Ga₂MgPd₄Sc (R-3m, No. 166), (10-10) surface plane, 5.1 Å thick film | HSE (remark: doubtful: it includes the strain energy of another functional's geometry) | surface energy γ 1.28 J/m²
Hf₂Mg₂Ti (I4/mmm, No. 139), (110) surface plane, 6.4 Å thick film | r2SCAN+SOC | work function φ 3.73 eV
Sc2NiAl8 (P4/mmm), neutral Ni-on-Sc antisite, 44-atom cell | r²SCAN | average outward displacement of the defect's nearest neighbors -0.053 Å | largest displacement of a host atom 0.104 Å
h-tungsten(VI) oxide (P6/mmm, No. 191) | GGA-PBEsol | average volume per atom 15.1 Å3/atom [expt.: volume 14.99 Å³/atom (diffraction)]
Cd₆SeTe₅ (P1, No. 1), bromine incorporated on the selenium sublattice (Br_Se), 1/4 substitution | HSE | computed max. energy gap near EF 1.308 eV | computed energy of the lowest unoccupied state relative to the highest occupied state 0.000 eV
Al₅Co₂Ir₂Pt (C2/m, No. 12) | r²SCAN | lattice parameter a 13.19 Å | unit cell dimension b 4.051 Å | cell length c 5.142 Å
CuGaLaNi (R3m, No. 160), platinum incorporated on the nickel sublattice (Pt_Ni), 1/8 substitution | HSE | mean density of states in a window of roughly ±0.4 eV centred on EF 0.531 states/eV per atom
In₈PoS₇Se₄ (P1, No. 1), dopants far apart | r²SCAN | pair interaction energy E_int (negative values indicate attraction) -0.050 eV